MgZn3Ti4O12 [R3] by r²SCAN → energy of formation -2.78 eV/atom
RbAuAl2Te4 [C2/c] by r²SCAN → energy of formation -0.63 eV/atom
Lu4SnGe2O12 [Cm] by HSE → energy of formation -2.78 eV/atom
V4Mo2O15 [C2/m] by r²SCAN+U → energy of formation -2.14 eV/atom
NH4Na2Tl3Be2InAlF14 [P1] by r²SCAN+rVV10 → energy of formation -2.53 eV/atom
KNiO2 [Pmmn] by r²SCAN+U → energy of formation -1.16 eV/atom
Ac2ScAlO6 [C2/m] by r²SCAN → energy of formation -3.71 eV/atom
Na3NdBi [P4/nmm] by r²SCAN → energy of formation -0.44 eV/atom
Pt2GeP2S [Pm] by HSE → energy of formation -0.72 eV/atom
Cu3Sn [Pm-3m] by r²SCAN+rVV10 → energy of formation 0.05 eV/atom; vs measured: Cu3Sn (phase not stated): formation enthalpy -8 kcal/mol (298 K)
GaSiAsSe [P63mc] by r²SCAN+rVV10 → energy of formation -0.38 eV/atom
NdB2C [Pbam] by r²SCAN → energy of formation -0.49 eV/atom
ZrNb5InSb [Pmm2] by r²SCAN+rVV10 → energy of formation -0.21 eV/atom
In2Ta3Se6 [P-6m2] by rev-vdW-DF2 → energy of formation -0.70 eV/atom
CdI2-type germanium disulphide by optB86b-vdW → energy of formation -0.27 eV/atom; vs measured: GeS2 (P21/c): formation enthalpy -125 kJ/mol (at 298 K, by fluorine bomb calorimetry)
TiPd5Hg2 [P4/mmm] by r²SCAN → energy of formation -0.42 eV/atom
Cs2Rb4Mn2O5 [P42/mnm] by r²SCAN+U → energy of formation -1.47 eV/atom
TaVO5 [P4/n] by r²SCAN+U → energy of formation -2.77 eV/atom
Co3RuBe4 [Fmm2] by r²SCAN → energy of formation -0.17 eV/atom
Sr2AgO3 [Cmcm] by r²SCAN+rVV10 → energy of formation -2.16 eV/atom
Ba2ZrTiO6 [Fm-3m] by r²SCAN → energy of formation -3.50 eV/atom
Co3Ni [P63/mmc] by r²SCAN → energy of formation -0.02 eV/atom
Sc2O3 [C2/m] by PBE0 → energy of formation -3.67 eV/atom; vs measured: Sc2O3 (Ia-3): formation enthalpy -1908 kJ/mol
K2SiN2 [Ibam] by r²SCAN → energy of formation -0.71 eV/atom
ordered CdSe0.8S0.2 [P3m1] by r²SCAN+rVV10 → energy of formation -0.73 eV/atom
iodine(I) bromide [Pnma] by r²SCAN+D4 → energy of formation -0.06 eV/atom; vs measured: IBr (Cmc21): formation enthalpy -10.5 kJ/mol (298 K)
NiMn5N5 [P4/mmm] by r²SCAN → energy of formation -0.53 eV/atom
HgCd2ZnSe4 [I-42m] by r²SCAN → energy of formation -0.65 eV/atom
lead manganite [R3m] by r²SCAN+U → energy of formation -1.52 eV/atom
KAu2Tl [Pmma] by r²SCAN → energy of formation -0.23 eV/atom
NiPtS2 [Pmmm] by r²SCAN → energy of formation -0.49 eV/atom
Mg3VS4 [P4/mmm] by r²SCAN+rVV10 → energy of formation -1.57 eV/atom